Computed values

compound & symmetry & case & experimental value & functional & remark & result \\
\hline
TaWN2 & P3m1 & neutral W-on-Ta antisite, under -1.2% of biaxial strain in the (0001) plane, 36-atom cell, from the pure elements & - & revTPSS & doubtful: it includes the strain energy of another functional's geometry & E_f 1.87 eV \\
ThOs₂B₂ & #70 & La-on-Th substitution, 1 in 6 & - & r2SCAN+D3(BJ)-ATM & doubtful: it includes the strain energy of another functional's geometry & ΔE_sub 0.14 eV \\
Ga₅N₂As₃ & #5 & - & - & PBEsol & - & average distance between As and its 4 nearest neighbours 2.429 Å \\
Sc2GaN3 & I4/mmm & (001) surface, 6.6 Å film & - & r2SCAN & - & ionization potential (IP) 3.52 eV \\
ThGaSi & #119 & - & - & r2SCAN & - & calculated energy gap 0.00 eV \\
Pb₂SSe & #12 & (010) face, 8.4 Å film & bulk PbS0.5Se0.5 (alloy, Fm-3m): band gap = 0.33 eV (300 K) & HSE06@PBE & - & calculated lowest direct bandgap 1.736 eV \\
β-Ga2Se3 & Cc & - & Ga2Se3 (phase not stated): formation enthalpy = -406 kJ/mol (298 K, emf cell) & RPBE & doubtful: it includes the strain energy of another functional's geometry & formation enthalpy -0.55 eV atom⁻¹ \\
hexagonal close-packed osmium & - & neutral H interstitial, under +1.5% of biaxial strain in the (0001) plane, 36-atom cell, from the pure elements & - & PET-OMat-S (machine-learned potential) & - & E_f 0.73 eV \\
calcite-type aluminum orthoborate & - & - & - & GW (G₀W₀@PBE) & - & calculated energy gap 8.54 eV \\
Sr₃CuFe₂O₆ & #47 & - & - & WC & doubtful: it includes the strain energy of another functional's geometry & formation enthalpy -1.98 eV atom⁻¹ \\
anti-Ruddlesden–Popper Ca4As2O & I4/mmm & (100) surface, 6.7 Å film & - & PBEsol & - & average nearest-neighbour interatomic distance 2.547 Å; extent of the slab's atomic coordinates along the surface normal 4.949 Å; shortest interatomic contact 2.250 Å \\
orthorhombic nickel germanide & - & - & - & PBE & - & DOS near EF (about ±0.2 eV) 0.296 states/eV per atom \\
wurtzite cadmium telluride & - & (101̄0) face, 12.1 Å film & - & PBE & - & surface energy 0.18 J m⁻² \\
TiMoSi4 & F222 & (110) surface, 8.1 Å film & - & PBEsol & - & workfunction 4.31 eV \\
arsenopyrite iron arsenic sulfide & - & (100) face, 10.4 Å film & - & LDA & doubtful & conduction band minimum below the vacuum level 5.00 eV \\
SiO2 & - & (001) film, about 9 Å thick, with S for the outermost O & - & MS2 & - & calculated lowest direct bandgap 3.394 eV \\